tritin tetraoxide (P21/c) by DFT-HSE06 => theoretical energy band gap 2.5 eV [measured: Sn3O4 (P21/c): band gap = 2.61 eV (nanostructure, diffuse reflectance)]
Pd5Ti3 (P4/mmm), Cd dopant on a Pd site (Cd_Pd) (next to 5 Pd and 5 Ti), 20% Cd doping by DFT-r2SCAN => density of states within about 0.4 eV of the Fermi energy 0.831 states/eV per atom
RhSi2Ti2 (P4/mbm), Ge dopant on a Si site (Ge_Si), 1 out of 12 by DFT-PBEsol => density of states within about 0.4 eV of the Fermi energy 0.576 states/eV per atom
MgPt4ScSi2 (Amm2), Pd dopant on a Pt site (Pd_Pt) (site 2 of 2), 1 out of 12 by DFT-r2SCAN => lattice constant a 7.018 Å, b lattice parameter 3.532 Å, cell length c 10.12 Å, average distance from the impurity site to the 3 nearest atoms 2.488 Å, relative change in volume per atom -0.038 %
Be2PN3 (Cmc21), As substituting for N (next to 3 Be and 1 P), 1 in 18 by DFT-HSE06 => lattice constant a 8.596 Å, b lattice parameter 4.957 Å, cell length c 4.625 Å, average distance from the impurity site to the 4 nearest atoms 2.035 Å, relative change in volume per atom 6.007 %
Mn2NbV (P4/mmm) by DFT-r2SCAN => density of states within about 0.4 eV of the Fermi energy 0.405 states/eV per atom
MgMoN2 (P63/mmc), Gd substituting for Mo, 1 in 8 by HSE12s => theoretical energy gap between occupied and unoccupied states 0.000 eV
CuNiSiSr (11-20) surface (R3m), film thickness 10.1 Å by DFT-r2SCAN => mean nearest-neighbor separation 2.483 Å, film thickness t from the outermost nuclear positions 8.941 Å, smallest interatomic separation 2.252 Å
AgPd7 (C2/m) by r2SCAN+D3(BJ)-ATM => theoretical energy band gap 0.0 eV
Sr5AgO6 (C2/m) by DFT-PBEsol => minimum optical phonon frequency ω_min at the Γ point (imaginary modes negative) -33.39 cm⁻¹
BaBi4CaSr2Zn2 (Cm) by DFT-HSE06 => theoretical energy band gap 0.3 eV
ZrTe2 (R-3m), sheet, 2 layers by r2SCAN+D3(BJ) => density of states within about 0.2 eV of the Fermi energy 0.222 states/eV per atom
Ir4Mn (I4/m) by DFT-HSE06 (remark: not the ground state) => theoretical energy band gap 0.0 eV
CaS8SrY4 (R3m), neutral vacancy on the S sublattice (V_S) (next to 1 Ca, 1 Sr and 2 Y), vs. pure elements, 28 atoms/cell by DFT-r2SCAN => E_form 5.0 eV
Cs2I6Po (Fm-3m), Hf dopant on a Po site (Hf_Po), 1 out of 4 by DFT-HSE06 (remark: doubtful: it includes the strain energy of another functional's geometry) => substitution energy -4.0 eV
germanium carbide (P2/m), atomically thin sheet, 1-layer by r2SCAN+D3(BJ) => vacuum work function 4.4 eV